Simulation summary

Compound & Space group & Case & Theory & Remark & Result & expt. \\
\hline
rock-salt CeN & - & - & SCAN & - & V/N 16.2 Å^3/atom & volume = 15.73 Å³/atom (diffraction) \\
chalcopyrite CdGeP2 & I-42d & - & HSE06 & - & V/N 22.5 Å^3/atom & volume = 22.15 Å³/atom (diffraction) \\
PrAlO3 & R-3c & on the r2SCAN+D4 structure & r2SCAN & - & ion-clamped dielectric constant 4.30 & - \\
Hf$_{2}$SnC MAX phase & - & - & r²SCAN+D4 & - & V/N 17.2 Å^3/atom & - \\
natisite-type Li$_{2}$TiGeO$_{5}$ & - & - & r²SCAN0 & - & theoretical energy gap 6.77 eV & - \\
pyrochlore KOs$_{2}$O$_{6}$ & - & - & r²SCAN0 & - & V/N 14.0 Å^3/atom & volume = 14.25 Å³/atom (diffraction) \\
YAB (YAl3(BO3)4) & R32 & - & r²SCANh & - & formation energy from the elements -3.11 eV/atom & - \\
NdTe2 & P4/nmm & - & r²SCAN-L & - & V/N 31.1 Å^3/atom & volume = 29.30 Å³/atom (diffraction) \\
MnP-type CoP & - & - & rVV10 & - & isotropic modulus of rigidity 101 GPa; polycrystalline elastic modulus E 255 GPa; ν$_{iso}$ 0.258; elastic modulus C$_{11}$ 321 GPa; elastic modulus C$_{12}$ 118 GPa; elastic modulus C$_{13}$ 108 GPa & - \\
orthorhombic Ba$_{2}$SiO$_{4}$ & - & - & AM05 & - & theoretical smallest direct gap 4.92 eV & - \\
NaCl-type RbBr & - & - & revPBE & - & elastic modulus C$_{33}$ 19.3 GPa; elastic modulus C$_{44}$ 4.2 GPa; elastic modulus C$_{66}$ 4.2 GPa & C44 = 3.86 GPa (single crystal, 220 K) \\
chalcopyrite TlCuSe$_{2}$ & - & - & r²SCAN+rVV10 & - & V/N 25.2 Å^3/atom & volume = 24.81 Å³/atom (diffraction) \\
hcp Mg & P6$_{3}$/mmc & - & LDA & without LO-TO splitting & highest phonon wavenumber at q = 0 (without LO–TO splitting) 258 1/cm & highest zone-centre phonon = 7.23 THz (hcp, 290 K, Γ3+ mode, from force-constant fit to measured phonon data) \\
triclinic NaCaB$_{5}$O$_{6}$(OH)$_{6}$·5H$_{2}$O & P-1 & - & BLYP & - & formation energy from the elements -1.64 eV/atom & - \\
chalcopyrite ZnSnAs2 & I-42d & - & r2SCAN & - & longitudinal acoustic velocity (v$_{L}$) 4.48 km s⁻¹; transverse acoustic velocity 2.55 km s⁻¹; Debye temperature θ$_{D}$ 285 K & transverse speed of sound = 2.49 km/s, Debye temperature = 271 K (chalcopyrite, calorimetric, 0 K value, low-temperature specific heat) \\
monoclinic SrMgF$_{4}$ & P2$_{1}$ & on the r2SCAN structure & HSE06 & - & theoretical smallest direct gap 9.09 eV & - \\
1T-ZrS2 & P-3m1 & - & r²SCAN0 & - & maximum Gamma-point phonon wavenumber with the LO-TO correction 366 1/cm & - \\
AgAsSe2 & R-3m & - & revPBE+D3 & - & V/N 20.4 Å^3/atom & volume = 22.54 Å³/atom (diffraction) \\
fcc Cu & - & - & HSE06+D3 & - & elastic modulus C$_{33}$ 197 GPa; elastic modulus C$_{44}$ 106 GPa; elastic modulus C$_{66}$ 106 GPa & C44 = 75.4 GPa (fcc), C66 = 75.2 GPa (single crystal) \\
diamond cubic Si & - & on the r2SCAN structure & LC-ωPBE & - & theoretical energy gap 5.28 eV & band gap = 1.11 eV (300 K) \\
orthorhombic Ba$_{2}$YCu$_{3}$O$_{7}$ & Pmmm & - & vdW-DF3-opt2 & - & magnetic moment 0.00 Bohr magnetons per atom & - \\
orthorhombic SbSBr & Pnma & - & vdW-DF-cx & - & formation energy from the elements -0.48 eV/atom & - \\
scheelite ZrGeO$_{4}$ & - & - & r²SCAN+D3 & - & lattice constant a 4.863 Å; c-axis length 10.557 Å & a = 4.87, c = 10.57 Å (scheelite type) \\
monoclinic Li$_{2}$In$_{2}$SiSe$_{6}$ & Cc & - & rev-vdW-DF2 & - & V/N 25.4 Å^3/atom & volume = 25.07 Å³/atom (296 K, diffraction) \\
zircon-type HoPO$_{4}$ & - & - & revPBE+D3 & - & V/N 11.9 Å^3/atom & volume = 11.86 Å³/atom (diffraction) \\
C15 GdFe$_{2}$ & - & - & PBEsol & - & magnetic moment 1.37 Bohr magnetons per atom & saturation moment per atom = 1.18 μB (C15 Laves phase) \\
rock-salt YS & - & - & rev-vdW-DF2 & - & formation energy from the elements -2.16 eV/atom & - \\
B1 CsH & - & - & SCAN & - & formation energy from the elements -0.27 eV/atom & formation enthalpy = -12 kcal/mol (298 K) \\
cubic YB$_{6}$ & Pm-3m & - & r²SCAN+D3 & - & formation energy from the elements -0.47 eV/atom & - \\
B11 ZrAg & P4/nmm & - & r2SCAN & - & binding energy per atom relative to free atoms 4.40 eV/atom & - \\
monoclinic WAl$_{4}$ & Cm & - & BEEF-vdW & - & magnetic moment 0.00 Bohr magnetons per atom & - \\
tetragonal Nd$_{10}$OSe$_{14}$ & I4$_{1}$/acd & - & rev-vdW-DF2 & - & formation energy from the elements -2.06 eV/atom & - \\